Computed values

Crystal & Space group & Case & Theory & Remark & Result & experiment \\
\hline
tetragonal lead tin selenide (Pb4SnSe5) & No. 139 & -1% biaxial strain parallel to (001) & PBE & - & E_strain 2.488 meV per atom; mean biaxial stress (tension positive) -1.351 GPa & - \\
orthorhombic Si2CO6 & No. 21 & - & PBE & - & volume per atom 11.8 Å³ per atom & - \\
trigonal ordered AlAs0.5Sb0.5 & No. 156 & - & PBE & - & conduction-band effective mass 0.10 m_e & - \\
Al2NP & P3m1 & - & LDA & without LO-TO splitting & ω_max(Γ) 650 1/cm & - \\
hexagonal ordered W0.25Mo0.75Se2 & No. 187 & - & optB88-vdW & - & computed band-gap energy 0.83 eV & - \\
AlBiO3 & R-3 & - & HSE06 & - & computed direct band gap 4.379 eV & - \\
hexagonal ordered AlSe0.5S0.5 & No. 187 & in the Ga2SeS lattice & PBE+D3 & - & computed band-gap energy 0.97 eV & - \\
HfNb2N3 & P-3m1 & on the lattice of HfZr2N3 & optB88-vdW & - & DOS near EF (about ±0.2 eV) 0.485 states/eV per atom & - \\
graphite (carbon) & No. 194 & - & rev-vdW-DF2 & - & volume per atom 8.7 Å³ per atom & volume = 8.82 Å³/atom (diffraction) \\
rhombohedral LuAP (LuAlO3) & No. 161 & - & PBEsol & - & ΔHf -3.33 eV per atom & - \\
orthorhombic tungsten diphosphide & - & +2.4% biaxial strain parallel to (001) & PBE & - & volume per atom 15.4 Å³ per atom & unstrained WP2 (Cmc21): volume = 14.64 Å³/atom (diffraction) \\
rhombohedral lithium titanium tungsten oxide (Li2TiWO6) & No. 146 & - & PBE & doubtful & conduction-band effective mass 1.43 m_e & - \\